We ran PET-OMat-S (machine-learned potential) on Cs1 F6 Fe1 (R-3, No. 148) (remark: without LO-TO splitting) and found that its highest Γ-point phonon frequency is 614 cm⁻¹.
We ran r2SCAN on SnGe (C2/m) (+0.8% biaxial strain in the (001) plane) and found that its theoretical bandgap energy is 0.00 eV.
When Ag3 Ga2 S6 Tl1 (I-4, No. 82) is calculated with PBEsol, the compression modulus is 66 GPa.
When CaSi2O5 (C2/c) (on the lattice of CaGe2O5) is calculated with r2SCAN, the conduction-band effective mass is 0.40 m_0.
When Ge1 O4 Ti1 (I41/amd, No. 141) (using the ZrGeO4 cell parameters) is calculated with PBEsol, the theoretical bandgap energy is 2.31 eV.
We ran HSE06 on rhombohedral KNbO3 (R3m) and found that its formation energy per atom is -2.60 eV atom⁻¹. Experimentally, KNbO3 (orthorhombic perovskite, Amm2) has a formation enthalpy of -1336 kJ/mol (powder, 298 K, oxide melt solution calorimetry with thermochemical cycle).
We ran mBEEF on AlB2-type NbB2 (+4.5% shear, axes [1-100] and [11-20]) and found that its mean density of states in a window of roughly ±0.2 eV centred on EF is 0.334 states/eV per atom, its average Fermi velocity is 8.389 10⁵ m/s, its ΔE vs. the undeformed cell is 15.06 meV per atom and its shear stress is 11.67 GPa.
We ran r2SCAN on Ru9 Sc1 Y2 (R-3m, No. 166) (using the Y2ScFe9 cell parameters) and found that its mean density of states in a window of roughly ±0.4 eV centred on EF is 1.046 states/eV per atom, its spin polarization around the Fermi energy is -2.84 % and its maximum atom-resolved spin moment is 0.618 μ_B.
We ran r2SCAN on Bi2 Hf6 Sn1 (P-62c, No. 190) and found that its atomic volume is 22.8 Å3/atom.
When Li1 Ni5 P1 (P4/mmm, No. 123) (uniaxial [110] strain of +1.5%) is calculated with PBEsol, the mean density of states in a window of roughly ±0.2 eV centred on EF is 1.108 states/eV per atom, the spin polarization around the Fermi energy is -22.45 %, the maximum atom-resolved spin moment is 0.166 μ_B, the ΔE vs. the undeformed cell is 1.407 meV per atom and the uniaxial stress (tension positive) is 2.598 GPa.
We ran LDA on As4 Ga5 P1 (Imm2, No. 44) (biaxially strained by -1.5% in the (001) plane) and found that its ΔE vs. the undeformed cell is 3.983 meV per atom and its average in-plane normal stress (+ tensile, − compressive) is -1.974 GPa.
When BaPbTa2O6 (P4/mmm) is calculated with vdW-DF3-opt1, the mean density of states in a window of roughly ±0.2 eV centred on EF is 0.346 states/eV per atom.
We ran r2SCAN on Ca1 H6 Lu1 Na1 (P-6, No. 174) and found that its conduction-band effective mass is 1.04 m_0.
We ran PET-OMat-S (machine-learned potential) on MnSO4 (Cmcm) (-1.2% biaxial strain in the (001) plane) and found that its atomic volume is 12.5 Å3/atom. Measurements on unstrained MnSO4 (Cmcm) find a volume of 12.09 Å³/atom (diffraction).
When Hf2 Se10 Sn1 V2 (P-3m1, No. 164) is calculated with PBEsol (remark: doubtful: it includes the strain energy of another functional's geometry), the formation energy per atom is -0.82 eV atom⁻¹.
We ran PET-OMat-S (machine-learned potential) on Ag3 Co3 Cu1 Ni1 (P-4m2, No. 115) and found that its atomic volume is 13.6 Å3/atom.
We ran PET-OMat-S (machine-learned potential) on Mg1 Nb6 Pd3 (Amm2, No. 38) and found that its polycrystalline shear modulus in the Voigt-Reuss-Hill approximation is 46.32 GPa, its Young's modulus E in the Hill approximation is 125.9 GPa, its Hill-averaged Poisson ratio is 0.359, its longitudinal wave speed cL in a polycrystal is 4.954 km s⁻¹, its transverse acoustic velocity vT in polycrystalline form is 2.324 km s⁻¹ and its θD from elastic constants is 300.3 K.
We ran HSE06 on Ge1 H2 Sr3 (Cmcm, No. 63) (using the Sr3PbH2 cell parameters) and found that its average nearest-neighbor distance ⟨dNN⟩ is 2.622 Å and its ⟨dNN⟩ (Ge site, 8-fold coordination) is 3.567 Å.
We ran MACE-MPA-0 (machine-learned potential) on Mg4Zn4S7Se (P3m1) and found that its compression modulus is 60 GPa.
We ran PBEsol on Ge4 S1 Sn2 Te5 (P3m1, No. 156) and found that its atomic volume is 26.6 Å3/atom.
When Al5 Cu1 Se8 (F-43m, No. 216) (using the CuCr5Se8 cell parameters) is calculated with M06-SX, the theoretical bandgap energy is 2.12 eV.
We ran PBEsol on Ag5 Cr1 P1 (P4/mmm, No. 123) (using the CrPd5P cell parameters) and found that its average nearest-neighbor distance ⟨dNN⟩ is 2.511 Å and its mean first-shell distance at the Ag site is 2.607 Å.
We ran M08-SO on C8H4N2S2 (P21/c, No. 14) (pressure: 3 GPa) and found that its theoretical bandgap energy is 5.98 eV.
We ran r2SCAN on F6 Hg1 Mo1 (P63/mmc, No. 194) and found that its lattice constant a is 5.607 Å, its unit-cell parameter c is 10.66 Å, its crystal density is 4.697 g/cc and its average nearest-neighbor distance ⟨dNN⟩ is 2.020 Å.